First-principles data

Experimentally, GaN (P63mc) has a formation enthalpy of -160 kJ/mol, or -0.81 eV/atom (298 K, thermochemical tables). According to LDA, GaN (P63/mmc) has a ΔEf of -0.2 eV per atom.
At the PET-OMat-S+D3(BJ) (machine-learned potential) level, K2ThI5Br (Cm) shows a ΔEf of -1.7 eV per atom.